DFT results

Formula, Space group, Case, Method, Remark, Result, lab value
Sb2OS2 (antimony oxysulfide), -, "2D sheet, +1.2% uniaxial strain in its plane, at right angles to a shortest lattice vector", PBEsol+D3, -, computed smallest valence-to-conduction band gap at the same k-point 1.794 eV, -
PdCo5, P-6m2, -, SevenNet-l3i5 (machine-learned potential), -, Voigt–Reuss–Hill shear modulus 69.95 GPa; polycrystalline Young's modulus (Hill) 188.8 GPa; C11 306.1 GPa; C12 181.2 GPa; C13 136.2 GPa; C33 362.3 GPa, -
CoSi, Pnma, -, PBE, -, magnetic moment 0.1 μ_B/atom, -
WS2 (tungsten disulfide), -, 2D sheet, PBEsol, -, electron affinity χ 3.8 eV, -
cubic CsPbBr3, Pm-3m, +3% uniaxial strain along [110], PBEsol, -, hole effective mass m_h* harmonically averaged over directions 0.138 m₀; E_strain 1.548 meV atom⁻¹; uniaxial stress σ (positive in tension) 0.437 GPa, "unstrained CsPbBr3 (Pnma): hole mass 0.24 m_e (single crystal, angle-resolved photoelectron spectroscopy)"
TiSiC2, "P63mc, No. 186", -4.5% uniaxial strain along [1-100], PBE, without LO-TO splitting, highest-frequency Γ mode without LO–TO splitting 793 cm^-1, -
Cs2Ag2Br5I, "Fmm2, No. 42", -, PET-OMat-S (machine-learned potential), -, volume 37 Å³ per atom, -
Hg4Se3S, "P-43m, No. 215", -1.2% biaxial strain in the (001) plane, PET-MAD-S 1.6+D3(BJ) (machine-learned potential), -, volume 28 Å³ per atom, -
HgIn2Se4, I-4, -, r2SCAN, -, volume 29 Å³ per atom, volume 28.00 Å³/atom (diffraction)
LiPd4CuAl2, R-3m, -, PET-OMat-S (machine-learned potential), -, C11 205.7 GPa; C12 114.6 GPa; C13 84.66 GPa; C33 236.1 GPa; C44 20.33 GPa, -
Re4Se5S3, "Cm, No. 8", -, rev-vdW-DF2, -, E_f -0.3 eV/atom, -
CuPt-ordered Ga2AsSb, "R3m, No. 160", -, revPBE+D3(BJ), -, E_f -0.1 eV/atom, -
CoB (cobalt monoboride), "Pnma, No. 62", -, PBEsol, -, first-shell B bond distance (max.) 2.127 Å, -
W3MoB8, P3m1, -, rSCAN, -, "near-Fermi-level density of states (DOS, window half-width ≈ 0.4 eV) 0.270 states/eV per atom", -
Be2SbI, "P3m1, No. 156", -, PBE+D3(BJ), -, C33 32.89 GPa; C44 13.64 GPa; Poisson's ratio ν_H in the Hill approximation 0.196, -
Zn2Sc3AlO8, R-3m, -, SevenNet-0 (machine-learned potential), -, Voigt–Reuss–Hill shear modulus 68.14 GPa; polycrystalline Young's modulus (Hill) 177.7 GPa; C11 248.2 GPa; C12 109.8 GPa; C13 95.54 GPa; C33 261.0 GPa, -